- antifluorite Mg2Ge [Fm-3m], Be substituting for Mg, 1 in 32: mBEEF calculated largest Eg near the Fermi energy 0.493 eV, calculated energy gap between occupied and unoccupied states 0.493 eV [experimental value: undoped Mg2Ge (Fm-3m): band gap = 0.54 eV (polycrystal)]
- Nb₂Mn₃Rh [P6₃/mmc], Ru(Rh), 1 of 6 replaced: HSE06 D(E) averaged from about 0.4 eV below to about 0.4 eV above EF 0.603 states/eV per atom
- YNb₃Fe₈ [P3m1], V(Fe)[0] (next to 6 Fe, 3 Nb and 3 Y), 36-atom supercell: PBEsol+DMFT largest screened d-shell local moment in the paramagnetic phase 1.205 Bohr magnetons, highest instantaneous on-site magnetic moment of the d electrons 2.154 Bohr magnetons
- rock-salt gallium mononitride, Ru(Ga), 1 of 16 replaced: r2SCAN+D3(BJ)-ATM (remark: doubtful: the run may have ended in a false, metastable or unconverged electronic or spin state) ΔE_sub 2.36 eV
- Be₂Zn₃SSe₄ [I4̄m2], Te(S), 1 of 5 replaced: r2SCAN calculated largest Eg near the Fermi energy 2.576 eV, calculated energy gap between occupied and unoccupied states 2.576 eV
- TiCoNiCu [F-43m], Pt substituting for Ni, 1 in 8: r2SCAN D(E) averaged from about 0.4 eV below to about 0.4 eV above EF 0.537 states/eV per atom
- Mg₂HfO₄ [C2/m]: HSE06 mean nearest-neighbour (NN) distance of magnesium for a coordination number of 4 1.983 Å
- Ca₂BiAsO₆ [Cmc2₁], Ti(Bi), 1 of 4 replaced: LDA total magnetization of the cell 1 Bohr magnetons, maximum atom-resolved spin moment 0.957 Bohr magnetons